When tetragonal NiTa3 (P4/mmm, no. 123) is calculated with rev-vdW-DF2 (remark: without LO-TO splitting), the highest phonon wavenumber at q = 0 (without LO–TO splitting) is 195 cm-1.
We ran r2SCAN on cubic Mn3V (Pm-3m, no. 221) (remark: without LO-TO splitting) and found that its highest phonon wavenumber at q = 0 (without LO–TO splitting) is 377 cm-1.
We ran PET-OMAD-S (machine-learned potential) on trigonal Mg2O3Sr (P-3m1, no. 164) (remark: without LO-TO splitting) and found that its highest phonon wavenumber at q = 0 (without LO–TO splitting) is 576 cm-1.
When InGa3As4 (I-42m) (at 1.5 GPa) is calculated with PBEsol (remark: without LO-TO splitting), the highest phonon wavenumber at q = 0 (without LO–TO splitting) is 272 cm-1.
When beta-N4Si3 (-1.5% uniaxial strain along [11-20]) is calculated with PBEsol (remark: without LO-TO splitting), the highest phonon wavenumber at q = 0 (without LO–TO splitting) is 1047 cm-1. Experiment gives unstrained N4Si3 (beta, P63/m) a highest zone-centre phonon of 1045 cm⁻¹ (ceramic, 300 K, micro-Raman).
When monoclinic HfPtS8Zr2 (C2/m, no. 12) is calculated with PBEsol (remark: without LO-TO splitting), the highest phonon wavenumber at q = 0 (without LO–TO splitting) is 330 cm-1.
We ran LDA on orthorhombic Cs2HgI (Cmcm, no. 63) (remark: without LO-TO splitting) and found that its highest phonon wavenumber at q = 0 (without LO–TO splitting) is 87 cm-1.
We ran HSE06+D3(BJ) on LuSbI6 (C2) (-1% biaxial strain in the (001) plane) (remark: without LO-TO splitting) and found that its highest phonon wavenumber at q = 0 (without LO–TO splitting) is 170 cm-1.
When trigonal Ir2Mg3Si2Zn (P3m1, no. 156) is calculated with PBEsol (remark: without LO-TO splitting), the highest phonon wavenumber at q = 0 (without LO–TO splitting) is 382 cm-1.
When tetradymite-type Sb2SeTe2 (R-3m) (at 2 GPa) is calculated with PBEsol+D3(BJ)-ATM (remark: without LO-TO splitting), the highest phonon wavenumber at q = 0 (without LO–TO splitting) is 186 cm-1. As measured, Sb2SeTe2 (rhombohedral tetradymite-type, R-3m) at ambient pressure has a highest zone-centre phonon of 168 cm⁻¹ (300 K, polarised micro-Raman).
When orthorhombic Lu3P2Se (Immm, no. 71) is calculated with PET-OMat-S (machine-learned potential) (remark: without LO-TO splitting), the highest phonon wavenumber at q = 0 (without LO–TO splitting) is 310 cm-1.
When trigonal HgMg2Se8Zn5 (P3m1, no. 156) is calculated with PBEsol (remark: without LO-TO splitting), the highest phonon wavenumber at q = 0 (without LO–TO splitting) is 331 cm-1.
We ran PBE0 on Mg2ZnCdSn2O8 (Imm2) (remark: without LO-TO splitting) and found that its highest phonon wavenumber at q = 0 (without LO–TO splitting) is 701 cm-1.
When hexagonal C2SbV4Zn (P-6m2, no. 187) is calculated with SevenNet-0 (machine-learned potential) (remark: without LO-TO splitting), the highest phonon wavenumber at q = 0 (without LO–TO splitting) is 551 cm-1.
When CuAlBr4 (I-4) (on the lattice of CuAlCl4) is calculated with SOGGA (remark: without LO-TO splitting), the highest phonon wavenumber at q = 0 (without LO–TO splitting) is 399 cm-1.
When orthorhombic La2Si (Cmcm, no. 63) is calculated with PBEsol (remark: without LO-TO splitting), the highest phonon wavenumber at q = 0 (without LO–TO splitting) is 254 cm-1.
We ran SevenNet-l3i5 (machine-learned potential) on orthorhombic Pd5Zn (Cmmm, no. 65) (remark: without LO-TO splitting) and found that its highest phonon wavenumber at q = 0 (without LO–TO splitting) is 186 cm-1.
We ran HSE06 on tetragonal Ba2Br2CaClSb (P4/mmm, no. 123) (on the lattice of Sr2CaSbBr2Cl) (remark: without LO-TO splitting) and found that its highest phonon wavenumber at q = 0 (without LO–TO splitting) is 184 cm-1.
We ran AM05 on BaMnRhP2 (I-4m2) (remark: without LO-TO splitting) and found that its highest phonon wavenumber at q = 0 (without LO–TO splitting) is 405 cm-1.
When Cd3AsClI2 (Pm) is calculated with r2SCAN (remark: without LO-TO splitting), the highest phonon wavenumber at q = 0 (without LO–TO splitting) is 239 cm-1.
When Bi2S3 (R-3c) is calculated with HSE06 (remark: without LO-TO splitting), the highest phonon wavenumber at q = 0 (without LO–TO splitting) is 298 cm-1.
When trigonal CdHgTe3Zn (P3m1, no. 156) is calculated with Stillinger-Weber (force field) (remark: without LO-TO splitting), the highest phonon wavenumber at q = 0 (without LO–TO splitting) is 263 cm-1.
When Ba4SiGeS4Se4 (Pm) (+0.75% uniaxial strain along [010]) is calculated with r2SCAN (remark: without LO-TO splitting), the highest phonon wavenumber at q = 0 (without LO–TO splitting) is 517 cm-1.
We ran LDA on 1T-Se2V (+4.5% shear strain between [1-100] and [11-20]) (remark: doubtful; without LO-TO splitting) and found that its highest phonon wavenumber at q = 0 (without LO–TO splitting) is 365 cm-1.
When Cu8SF6 (R-3) is calculated with PET-MAD-S 1.6 (machine-learned potential) (remark: without LO-TO splitting), the highest phonon wavenumber at q = 0 (without LO–TO splitting) is 438 cm-1.
We ran r2SCAN on hexagonal Al2GaP3 (P63mc, no. 186) (remark: without LO-TO splitting) and found that its highest phonon wavenumber at q = 0 (without LO–TO splitting) is 484 cm-1.
When tetragonal BiCu2LaO2Se2 (P4mm, no. 99) (+1% biaxial strain in the (100) plane) is calculated with HSE06 (remark: without LO-TO splitting), the highest phonon wavenumber at q = 0 (without LO–TO splitting) is 439 cm-1.
When cubic Ba2FeO6Sc (Fm-3m, no. 225) is calculated with PBEsol (remark: not the ground state; without LO-TO splitting), the highest phonon wavenumber at q = 0 (without LO–TO splitting) is 710 cm-1.
We ran PBEsol on tetragonal PbSe2Sn (P4/mmm, no. 123) (+1.6% biaxial strain in the (001) plane, other dimensions held) (remark: without LO-TO splitting) and found that its highest phonon wavenumber at q = 0 (without LO–TO splitting) is 101 cm-1.
We ran PET-OMat-S (machine-learned potential) on tetragonal AgCu2GaS4 (I-42m, no. 121) (remark: without LO-TO splitting) and found that its highest phonon wavenumber at q = 0 (without LO–TO splitting) is 329 cm-1.
We ran PET-OMat-S+D3(BJ) (machine-learned potential) on orthorhombic BeSe2Te2Zn3 (Pmm2, no. 25) (remark: without LO-TO splitting) and found that its highest phonon wavenumber at q = 0 (without LO–TO splitting) is 486 cm-1.
When anatase (O2Ti) (+3% shear strain between [100] and [001]) is calculated with r2SCAN (remark: without LO-TO splitting), the highest phonon wavenumber at q = 0 (without LO–TO splitting) is 633 cm-1. When unstrained O2Ti (anatase, I41/amd) is measured, the highest zone-centre phonon is 639 cm⁻¹ (powder, Raman).